Simulation summary

At the PBE level, In₃BAs₄ [Pm] (+3% uniaxial strain along [010]) shows a mean atomic volume of 25.5 Å^3/atom.

According to SevenNet-0 (machine-learned potential), TaNbO₄ [Pmmm] (+2.4% uniaxial strain along [010]) has a mean atomic volume of 12.3 Å^3/atom.

At the PET-MAD-S 1.6+D3(BJ) (machine-learned potential) level, Mo₂S₃Se [P3m1] (-0.5% uniaxial strain along [11-20]) shows a mean atomic volume of 18.4 Å^3/atom.

At the r2SCAN level, rock-salt TiC [Fm-3m] shows a mean atomic volume of 10.2 Å^3/atom. Experimentally, it has a volume of 10.13 Å³/atom (diffraction).

According to PBE+D3(BJ), Cs₂CdPbBr₆ [Fm3̄m] has a mean atomic volume of 37.9 Å^3/atom.

At the WC level, matlockite-type SrFBr [P4/nmm] shows a mean atomic volume of 21.2 Å^3/atom.

According to PBEsol, TaWMoC₃ [P3m1] has a mean atomic volume of 10.4 Å^3/atom.

According to PBEsol, ScNbC₂ [P4/mmm] has a mean atomic volume of 11.4 Å^3/atom.

According to rigid-ion Morse (force field), TiO₂ [Fd3̄m] (+1.5% biaxial strain in the (001) plane) has a mean atomic volume of 23.4 Å^3/atom. Experiment gives unstrained TiO2 (P42/mnm) a volume of 10.41 Å³/atom (diffraction).

According to MACE-MPA-0 (machine-learned potential), MgLa2ZrO6 [P21/c] (+0.75% uniaxial strain along [100]) has a mean atomic volume of 13.7 Å^3/atom.

At the MACE-MPA-0 (machine-learned potential) level, TaW₂ [Fmmm] (+2.4% biaxial strain in the (001) plane) shows a mean atomic volume of 17.2 Å^3/atom.

According to r2SCAN+D3(BJ)-ATM, WNbO₄ [P6̄m2] has a mean atomic volume of 11.9 Å^3/atom.

According to MACE-MPA-0 (machine-learned potential), Ga₅P₂As₃ [I4̄m2] has a mean atomic volume of 22.5 Å^3/atom.

According to PBE+U, EuMnSiO₄ [P2₁2₁2₁] has a mean atomic volume of 14.2 Å^3/atom.

According to PBEsol, YAlO3 [R-3c] (+0.5% biaxial strain in the (0001) plane) has a mean atomic volume of 10.1 Å^3/atom. When unstrained YAlO3 (P63/mmc) is measured, the volume is 12.34 Å³/atom (diffraction).

According to r2SCAN, Pd2PSb2Cl [P21] has a mean atomic volume of 20.8 Å^3/atom.

At the PET-OMat-S (machine-learned potential) level, hcp Nb [P63/mmc] shows a mean atomic volume of 18.9 Å^3/atom. Experimentally, Nb (Im-3m) has a volume of 18.07 Å³/atom (diffraction).

According to PBEsol, lacunar spinel Mo₄AlS₈ [F4̄3m] (+1.5% biaxial strain in the (001) plane) has a mean atomic volume of 17.6 Å^3/atom. Experimentally, unstrained Mo4AlS8 (F-43m) has a volume of 17.65 Å³/atom (diffraction).

According to PBEsol, Ga₃NPAs [P3m1] has a mean atomic volume of 17.9 Å^3/atom.

According to SevenNet-0 (machine-learned potential), CuZn₄O₅ [I4̄m2] has a mean atomic volume of 12.3 Å^3/atom.

According to PET-OMat-S (machine-learned potential), VAl [P6̄m2] has a mean atomic volume of 14.6 Å^3/atom.

According to PBEsol, InGa₃Al₂N₆ [P3m1] (-2.25% biaxial strain in the (0001) plane) has a mean atomic volume of 11.3 Å^3/atom.

At the PBE level, LiLaCdP₂ [Pmmm] shows a mean atomic volume of 20.3 Å^3/atom.

At the PBEsol level, Nb₂CAs MAX phase (+0.75% biaxial strain in the (0001) plane) shows a mean atomic volume of 14.1 Å^3/atom.